How well do first-principles methods describe MgPt3 (Pm-3m)?

### Lattice constant a
| source | value | notes |
|---|---|---|
| lab | 3.906 Å | Cu3Au type |
| DFT (r2SCAN) | 3.929 Å | calculated |

### Formation energy
| source | value | notes |
|---|---|---|
| lab | -178 kJ/mol, or -0.4612 eV/atom | formation enthalpy, powder, 298 K, solution calorimetry in tin |
| revTPSS | -0.534 eV/atom | calculated |
| vdW-DF2 | -0.646 eV/atom | calculated |
| r2SCAN+rVV10 | -0.604 eV/atom | calculated |
| DFT-PBEsol | -0.569 eV/atom | calculated |
| PET-OMat-S (machine-learned potential) | -0.593 eV/atom | calculated |
| optB86b-vdW | -0.59 eV/atom | calculated |
| PET-MAD-S 1.6 (machine-learned potential) | -0.623 eV/atom | calculated |
| the RPA on formation and cohesion (on PBEsol's orbitals) | -0.6 eV/atom | calculated |
| hybrid DFT (HSE06) | -0.68 eV/atom | calculated |
| DFT-PBE | -0.581 eV/atom | calculated |
| LAK | -0.606 eV/atom | calculated |
| DFT (r2SCAN) | -0.625 eV/atom | calculated |
| rSCAN | -0.607 eV/atom | calculated |
| RPA@r2SCAN | -0.597 eV/atom | calculated |